Computed values

* Ge4SSe2Te in Pm, -1.5% uniaxial strain along [010]: DFT-LDA harmonic mean of the directional hole effective masses 0.302 m_e
* NaLaHfZrO6 in I-4: MACE-MPA-0 (machine-learned potential) enthalpy of formation -3.4 eV per atom
* LiIrIn2 in Fm-3m: DFT (PBE) mean atomic volume 18 Å^3/atom; vs observed: volume = 16.88 Å³/atom (diffraction)
* RbYSn2O6 in I-42m: DFT (PBEsol) enthalpy of formation -2.1 eV per atom
* lithium bromide (LiBr) in P63/mmc, biaxial ε∥ = -3%, (10-10) plane: PBE+SOC total energy per atom referenced to zero strain 6.928 meV atom⁻¹, ⟨σ∥⟩ (tension positive) -1.867 GPa
* Pd4AuAgSn4 in Pm: DFT (PBE) near-Fermi-level density of states (DOS, window half-width ≈ 0.2 eV) 0.347 states/eV per atom
* CdZnSe2 in P3m1: SevenNet-l3i5+D3(BJ) (machine-learned potential) Hill shear modulus 13.97 GPa, polycrystalline Young's modulus (Hill) 38.57 GPa, relative energy E_rel (reference: R3m structure) 9.34 meV atom⁻¹, Poisson's ratio (Hill) 0.380, longitudinal wave speed cL in a polycrystal 3.648 km/s, vt (polycrystal) 1.605 km/s
* K2LiFe3F12 in C2/m: PBE+U enthalpy of formation -2.8 eV per atom
* HgZn2Sn in F-43m: WC calculated Eg 0.0 eV
* FeCoTe2 in Imm2: DFT (PBE) (remark: doubtful: it includes the strain energy of another functional's geometry) enthalpy of formation 0.0 eV per atom
* YSc2N3 in P-3m1, under uniaxial strain of +0.8% in the [1-100] direction: DFT (PBE) lowest Γ-point phonon frequency excluding acoustic modes (imaginary reported as negative) 141.1 cm⁻¹
* MnFePd3Ni3 in P2/m: revTPSS near-Fermi-level density of states (DOS, window half-width ≈ 0.2 eV) 0.635 states/eV per atom, spin polarization near the Fermi level -47.89 %, highest spin magnetic moment among all atomic sites 3.606 μ_B